Calculated properties

When CdS (P63mc) is measured, the band gap is 2.42 eV.
Q: What does r2SCAN give for greenockite (cadmium monosulfide) (initial structure: wurtzite)?
A: The calculated band gap is 1.5 eV.

Task: estimate the SOGGA result for Au₂BaP₂ (space group I4/mmm).
Answer: calculated band gap 0.0 eV

Q: What does MS2 give for FeCaSrN₂ (space group C2/m) (uniaxial strain ε = -0.75% along [100])?
A: The calculated band gap is 1.1 eV.

Task: estimate the AM05 result for V3C (space group Pnma).
Answer: calculated band gap 0.0 eV

Q: What does SCAN0 give for ordered Mg₀.₂₅Hg₀.₇₅S (space group C2/m)?
A: The calculated band gap is 2.1 eV.

Q: What does MVS give for Hg₇O₃Cl₂ (space group Pbcm) (+2% (001) biaxial strain)?
A: The calculated band gap is 1.4 eV.

Q: What does BEEF-vdW give for NbTa5Mo6 (space group Immm) (at 9 GPa)?
A: The calculated band gap is 0.0 eV.

Q: What does HLE17 give for HfZr2Se6 (space group P-31c)?
A: The calculated band gap is 0.7 eV.

Q: What does PBEsol+DMFT give for Mo₃VS₇Te (space group P3m1) (at the lattice parameters of TaMo₃S₇Te)?
A: The calculated band gap is 0.0 eV.

Task: estimate the MS2 result for Au₃RhHf₂ (space group P4mm).
Answer: calculated band gap 0.0 eV

Task: estimate the HSE06 result for Al8PAs5Sb2 (space group R3m) (+1% biaxial strain in the (11-20) plane, other dimensions held).
Answer: calculated band gap 1.1 eV

Task: estimate the HSE06 result for La4Zn2Al (space group R-3m).
Answer: calculated band gap 0.0 eV